[HSE06@PBE] zinc-blende ZnSe (space group F-43m), (110) surface, 11.9 Å film: electron affinity (EA) = 3.7 eV [lab value: electron affinity 4.12 eV ((110) face, photoemission ionisation energy minus band gap)]
[GFN1-xTB (tight binding)] ordered Si0.875Ge0.125 (space group No. 215): bulk modulus K = 82 GPa
[DFT-r2SCAN] ordered MoSi0.5Ge0.5 (space group No. 4): E_form = -0.2 eV atom⁻¹
[MACE-MPA-0 (machine-learned potential)] ordered MoAs0.5P0.5(100) surface (space group No. 31), 6.6-Å-thick slab: surface energy σ = 1.7 J m⁻²
[vdW-DF] Mn3Ta3Sb2 (space group No. 25): computed VBM–CBM gap = 0.0 eV
[revTPSS] HgSc3NaSbAs3 (space group No. 160) (remark: doubtful: it includes the strain energy of another functional's geometry): energy relative to the composition-weighted average of NaSc3HgSb4 and NaSc3HgAs4 in their P-43m forms = 0.323 meV per atom
[DFT-PBEsol] CrZr4N5 (space group No. 71), neutral missing zirconium atom (site 1 of 2), 30-atom simulation cell, with respect to the elemental phases: ΔEf = 3.3 eV
[mBJ] Ga3PAsSb (space group No. 156): computed largest energy gap near the Fermi level = 0.230 eV, computed gap between the highest occupied and lowest unoccupied levels = 0.230 eV
[r²SCAN+rVV10] GeBiSbTe4 (space group C2/m), sheet, 1 layer: electron affinity (EA) = 4.2 eV
[DFT-HSE06] Ba2SnO4 (barium orthostannate), (001)-cut slab, thickness: approx. 13 Å: electron affinity (EA) = 1.1 eV
[DFT-PBE] wurtzite boron nitride(11-20) surface, 5.1-Å-thick slab: surface energy σ = 2.1 J m⁻²
[DFT-PBE] petříčekite (copper diselenide), (010) surface, 12.5-Å-thick slab: nearest-neighbor distance averaged over all atoms = 2.442 Å, film thickness t from the outermost nuclear positions = 11.18 Å, minimum interatomic distance = 2.402 Å
[DFT-PBEsol] TlGaSe2 (thallium gallium diselenide) (space group No. 140), (100) surface, 7.8-Å-thick slab: electron affinity (EA) = 4.8 eV
[DFT-PBEsol] Mo (space group Im-3m): mean atomic volume = 15 A^3/atom [lab value: volume 15.57 Å³/atom (diffraction)]
[vdW-DF-cx] Al2Ti (space group Fm-3m) (remark: doubtful: it includes the strain energy of another functional's geometry): E_form = 0.3 eV atom⁻¹
[DFT-r2SCAN] Si2CGe(11-20) surface (space group No. 160), 10.0-Å-thick slab: E_vac − EF = 4.6 eV
[vdW-DF-C09] ordered LuAl0.5Ga0.5B4 (space group No. 38) (remark: doubtful): density of states within about 0.4 eV of the Fermi energy = 0.122 states/eV per atom
[PET-MAD-S 1.6 (machine-learned potential)] beta-diniobium nitride(11-20) surface, 7.8-Å-thick slab: surface energy σ = 3.0 J m⁻²
[DFT-PBE] Y2CO(10-10) surface (space group No. 166), 5.0-Å-thick slab: E_vac − EF = 2.7 eV
[DFT-r2SCAN] MnNiSeTe (space group P3m1), (11-20) surface, 3.9 Å film (remark: doubtful): magnetic moment per atom = 0.8 μ_B/atom
[r²SCAN+D3(BJ)-ATM] HfZrGeTiO8 (space group I-4) (remark: doubtful: the cell and its end members may not have kept one structure): energy relative to the composition-weighted average of HfZr2TiO8 and HfGe2TiO8 in their I-4 forms = 39.52 meV per atom
[rev-vdW-DF2] α-tin monoxide (space group No. 129), 2D sheet, 3-layer: electron affinity (EA) = 3.8 eV [lab value: SnO (P4/nmm): electron affinity 3.8 eV (printed film about 4 nm thick, UPS)]
[HSE06@PBE] cinnabar cadmium telluride(10-10) surface, 17.0-Å-thick slab: valence band maximum below the vacuum level = 5.2 eV [lab value: CdTe (F-43m): ionisation energy 5.7 eV]
[r²SCAN+D3(BJ)-ATM] ordered In0.5Al0.5P0.75As0.25 (space group No. 38), neutral indium on the aluminum site (next to 4 P), 32-atom simulation cell, with respect to the elemental phases: ΔEf = 0.6 eV